Computed values

compound	space group	system	method	remark	result	expt.
Nb2GeAs	P63/mmc	-	MACE-MPA-0 (machine-learned potential)	doubtful: it relaxed to a cell whose proportions differ from the given one's by over 8%	elastic constant C44 120.8 GPa; Poisson's ratio (Hill average) 0.319; longitudinal speed of sound in a polycrystal 5.319 km/s; transverse speed of sound in a polycrystal 2.741 km/s; elastic Debye temperature 348.8 K	-
TaNb2WGe4	R3m	-	PET-OMAD-S (machine-learned potential)	-	elastic constant C44 90.01 GPa	-
rock-salt ScS	-	-	DFT (PBEsol)	-	calculated band gap 0.00 eV	band gap = 0 eV (metallic, no gap)
GeGa2Te4	R-3m	on the lattice of GeSb2Te4	rVV10	-	density of states within about 0.2 eV of the Fermi level 0.458 states/eV per atom	-